Calculated properties

Al4SnO8 (#12); HSE06+D3(BJ)-ATM; computed band gap 5.38 eV
TiZrGe (#63), +1.2% equibiaxial strain in (001); PBEsol; computed band gap 0.00 eV
Sn2ZrHfO6 (#123); PBE; computed band gap 1.78 eV
rutile GeO2 (P42/mnm); revTPSS; computed band gap 1.87 eV [experiment: band gap = 4.68 eV (rutile, 10 K, optical absorption)]
TaSnS2 (#194); HSE06; computed band gap 0.00 eV [experiment: band gap = 0 eV (a metal, no gap)]
WMoS4, freestanding sheet, biaxial in-plane strain ε = +1.5%; GLLB-SC; computed band gap 2.16 eV
CuO (copper monoxide) (#131); HSEsol; computed band gap 0.00 eV
MgSiO3 (magnesium metasilicate) (#155); r2SCAN; computed band gap 5.66 eV [experiment: MgSiO3 (enstatite, Pbca): band gap = 8.8 eV (300 K, normal-incidence specular reflectance)]
MoFePt2 (#47); PBEsol; computed band gap 0.00 eV
Rb2VNbO6 (#225); GW (G0W0@PBE); computed band gap 1.15 eV
GeBi4Te7 (P-3m1), +3% biaxial strain in the (0001) plane, other dimensions held; vdW-DF-cx; computed band gap 0.39 eV [experiment: unstrained GeBi4Te7 (P-3m1): band gap = 0.21 eV (electrical resistivity)]
beta-Ca3Al2N4, -2% axial strain in the [001] direction; HSE06@PBE; computed band gap 3.90 eV
rocksalt strontium monoselenide (#225); HSE06@PBE; computed band gap 3.08 eV [experiment: band gap = 3.81 eV (NaCl structure, 2 K, indirect, X-Gamma)]
antifluorite Rb2S (Fm-3m), -3% biaxial strain in the (001) plane, other dimensions held; PBEsol; computed band gap 2.00 eV
Co2NiPt (I4/mmm); AM05; computed band gap 0.00 eV
Mg2SSe (R-3m); HSE06; computed band gap 2.88 eV
Fe2IrPd (P4/mmm), +0.8% biaxial strain in the (001) plane; RPBE; computed band gap 0.00 eV
Sr2TiZrO6 (P4/mmm); PBE; computed band gap 1.87 eV
AgLiTa2O6 (#65); GW (G0W0@PBE); computed band gap 2.97 eV
Cd3S2Se (#164), +1.5% equibiaxial strain in (10-10); PBEsol; computed band gap 0.00 eV
β-quartz silicon(IV) oxide, -1% equibiaxial strain in (0001); HSE06@PBE; computed band gap 7.40 eV [experiment: unstrained SiO2 (amorphous): band gap = 8.9 eV (approximate)]
In10SbP3As6 (#1), +4.5% [001]/[100] shear strain; PBE0 (remark: doubtful: the step to a band edge, which was taken from another method's bands, may not hold here); computed band gap 1.19 eV
InGa7Se7S (#156); PBE0@PBE; computed band gap 2.11 eV
cubic aluminum monophosphide; HSE06@PBE; computed band gap 2.31 eV [experiment: band gap = 2.45 eV (300 K, indirect)]
GeSi2N4 (#9); PBE0@PBE; computed band gap 5.69 eV
KAlRu2O6 (#44); r2SCAN; computed band gap 0.00 eV
TiTaCN (#160); PBE; computed band gap 0.00 eV
HfTaN (#31), Pmn21 site ordering, fraction of unlike pairs = 42%; PBEsol; computed band gap 0.00 eV
Li2SbNbO6 (#148); vdW-DF-C09; computed band gap 2.44 eV
A-gadolinium(III) oxide, -0.5% equibiaxial strain in (0001); LDA (VWN); computed band gap 2.85 eV [experiment: unstrained Gd2O3 (Ia-3): band gap = 5.3 eV (approximate)]
Al2SeS, freestanding sheet; PBE; computed band gap 2.03 eV
rocksalt rubidium bromide; PBE0@PBE; computed band gap 6.07 eV [experiment: band gap = 7.7 eV (single crystal)]